DFT results

La2GeI2 [C2/m]; r2SCAN+rVV10; calculated bandgap energy 0.6 eV
tetragonal TiRh5Ga4 [#123]; r2SCAN+D3(BJ)-ATM; calculated bandgap energy 0.0 eV
Ba2SrFeSn2O9 [P3m1]; HISS; calculated bandgap energy 0.0 eV
TiTa2Mn3 [P4/mmm]; GAM; calculated bandgap energy 0.0 eV
zircon scandium vanadate, (110) facet, 12.0 Å film; vdW-DF3-opt2; calculated bandgap energy 2.6 eV [experiment: bulk ScVO4 (I41/amd): optical gap 3.49 eV (77 K, lowest band of the luminescence excitation spectrum)]
tetragonal MgIn2Ga [#119], (110) facet, 4.4 Å film; r2SCAN; calculated bandgap energy 0.0 eV
rhombohedral GaSnTe [#166]; r2SCAN+rVV10; calculated bandgap energy 0.0 eV
Sr2SiO4 [Fddd]; DD-r2SCANH; calculated bandgap energy 7.3 eV